DFT results

Compound  Space group  System  Theory  Remark  Result  experiment
ordered AlSb0.4As0.6  Cm  -  DFT (PBEsol)  -  energy of formation -0.29 eV/atom  -
Sr2ZnBi2  Cmc21  -  DFT (PBEsol)  -  volume 32.7 Å³/atom  -
AgCa3CuMg  I4/mmm  -  PET-OMat-S (machine-learned potential)  -  transverse speed of sound in a polycrystal 2.094 km/s; elastic Debye temperature 233.4 K  -
FeCu4S4  I-42m  +3% uniaxial strain along [001]  PBEsol+SOC  -  density of states within about 0.2 eV of the Fermi level 0.355 states/eV per atom; largest spin moment on one atom 2.968 μB; largest orbital moment on one atom, in size 0.018 μB  -
H6RhY  R-3m  -  RPA@r2SCAN  -  energy of formation -0.37 eV/atom  -
AgCuGa2Se4  I-42m  -  BEEF-vdW  without LO-TO splitting  top optical phonon 240 cm-1  -
Ga3Al2N4P  Cm  +1% biaxial strain in the (010) plane  DFT (PBEsol)  -  energy relative to the unstrained cell 2.656 meV/atom; mean in-plane stress, positive in tension 3.404 GPa  -
Ag2BInS4  I-4  -  r2SCAN+D3(BJ)  -  energy of formation -0.51 eV/atom  -
AlAsBGaInSb3  Pm  -  PET-MAD-S 1.6 (machine-learned potential)  -  shear modulus (Hill average) 31.80 GPa; Young's modulus (Hill average) 80.41 GPa; highest zone-centre vibration of the computed cell 517.8 cm⁻¹; energy of mixing from AlInGaBAs4 and AlInGaBSb4 in the Pm structure 51.54 meV/atom; Poisson's ratio (Hill average) 0.265; Vickers hardness (empirical estimate) 4.801 GPa  -
cadmium silicon diphosphide  Pna2_1  -  HSE06 hybrid DFT  -  calculated band gap 2.34 eV  CdSiP2 (I-42d): band gap = 2.2 eV
ordered HfTaSe0.75S0.25  I4mm  -  r2SCAN meta-GGA  doubtful: it includes the strain energy of another functional's geometry  energy of formation -0.90 eV/atom  -
CdZr3N  Pmmm  -  HSE06 hybrid DFT  -  calculated band gap 0.00 eV  -
GeTiV  I4/mmm  +0.5% uniaxial strain along [100]  DFT (PBEsol)  -  density of states within about 0.2 eV of the Fermi level 0.565 states/eV per atom; energy relative to the unstrained cell 0.046 meV/atom; uniaxial stress, positive in tension 0.192 GPa  -
Nb5Pd  Cmmm  -  MACE-MPA-0 (machine-learned potential)  -  lowest optical phonon at the zone centre (negative if imaginary) 99.99 cm⁻¹  -
ordered LiSn0.5Ge0.5Se1.5S0.5  Cm  -1.6% biaxial strain in the (100) plane  r2SCAN meta-GGA  -  static permittivity 20.0  -
CaMg3Sb2N6  P1  -  DFT (PBEsol)  -  mean electron mass 0.22 m_e  -
Au2ZnZr  P4/mmm  -  DFT-LDA  -  density of states within about 0.2 eV of the Fermi level 0.586 states/eV per atom; mean Fermi velocity 6.320 10⁵ m/s  -
antifluorite disodium sulfide  Fm-3m  -  HSE06@PBE  -  calculated band gap 3.51 eV  -
Ca3Ru2Au  P4/mmm  -  vdW-DF  doubtful  net moment 0.33 μB/atom  -
As2CoRuSr  I-4m2  -  HSE12+SOC  -  calculated band gap 0.00 eV  -
LaPRh  I4_1md  -  r2SCAN meta-GGA  without LO-TO splitting  top optical phonon 316 cm-1  -
CaO2PbS  P4mm  -  DFT-LDA  doubtful: it includes the strain energy of another functional's geometry  energy of formation -1.74 eV/atom  -
Na3NbSe4  I-43m  -  TPSSh  -  calculated band gap 1.91 eV  -
Ta2SbAsO10  P-4  -  r2SCAN+D3(BJ)-ATM  -  mean electronic relative permittivity 4.246; long-wavelength refractive index (mean over directions) 2.061; birefringence (extraordinary less ordinary index) 0.036  -